1. TiCdLu2O6 [Cm, no. 8]: DFT-r2SCAN calculated band gap Eg 3.3 eV
2. Sr2Cs3Cl7 [I4/mmm, no. 139]: DD-r2SCANH with spin-orbit coupling calculated band gap Eg 8.4 eV
3. Cd2Ba3Li2S6 [R-3m, no. 166]: DFT-HSE06 calculated band gap Eg 3.0 eV
4. Mo2SrBaO8 [C2/c, no. 15]: DFT-HSE06 calculated band gap Eg 6.1 eV; vs lab value: Mo2SrBaO8 (alloy, I41/a): band gap 4.71 eV (nanostructure, UV-visible absorption)